With PBEsol, we obtain for GeSiO4 (Cmmm) (+0.8% biaxial strain in the (001) plane) a calculated lowest direct bandgap of 2.937 eV.
With PBE, we obtain for monoclinic Al2InScN4 (P2/m) (under biaxial strain of +2% in the (001) plane) a calculated lowest direct bandgap of 1.778 eV.
With HSE06@PBE, we obtain for trigonal ordered Ga0.5Al0.5Sb (P3m1) a calculated lowest direct bandgap of 0.929 eV.
Calculations on rhombohedral Al3In2Sb2As3 (R3m) (at a pressure of 2 GPa) with HSE06 yield a calculated lowest direct bandgap of 0.389 eV.
Calculations on monoclinic ZnBeSTe (Cm) with HSE06@PBE yield a calculated lowest direct bandgap of 2.665 eV.
Calculations on orthorhombic Hf3Si3N8 (Imm2) (at a pressure of 4 GPa) with LDA yield a calculated lowest direct bandgap of 2.067 eV.
With HSE06@PBE, we obtain for rhombohedral WZrAg2S6 (R3) a calculated lowest direct bandgap of 1.412 eV.
Calculations on 4H-SiC with PBE0@PBE yield a calculated lowest direct bandgap of 5.076 eV. Experiment gives SiC (cubic, F-43m) a smallest direct gap of 6.0 eV (300 K).
With PBE+U, we obtain for Cu2SrO2 (I41/amd) a calculated lowest direct bandgap of 2.243 eV. Measurements on it find a band gap of 3.3 eV (tetragonal, direct).
With rVV10, we obtain for ReO3-type WO3 (under biaxial strain of +1.5% in the (110) plane) a calculated lowest direct bandgap of 1.563 eV. As measured, unstrained WO3 (P21/c) has a smallest direct gap of 3.5 eV (direct optical gap, photoelectrochemical).
With HSE06@PBE, we obtain for trigonal InPO4 (P3121) a calculated lowest direct bandgap of 5.107 eV.
With HSE06@PBE, we obtain for ferroelectric NbLiO3 (R3c) a calculated lowest direct bandgap of 5.516 eV. In the lab, NbLiO3 (R3c) shows a smallest direct gap of 3.9 eV (single crystal, 298 K, direct transition).
With HSE06@PBE, we obtain for tetragonal Ga2HgTe4 (I-4) a calculated lowest direct bandgap of 1.267 eV.
Calculations on ZrSe2 (P-3m1) with vdW-DF-cx (remark: doubtful: the gap is so narrow that the bands may be crossed or inverted) yield a calculated lowest direct bandgap of 0.955 eV. Experiment gives it a smallest direct gap of 1.61 eV.
Calculations on rhombohedral Al3Ga2P2As3 (R3m) ([1-100] axis strained uniaxially by +2%) with LDA yield a calculated lowest direct bandgap of 0.923 eV.
With r2SCAN, we obtain for tetragonal NbAlO4 (P-4m2) a calculated lowest direct bandgap of 2.650 eV.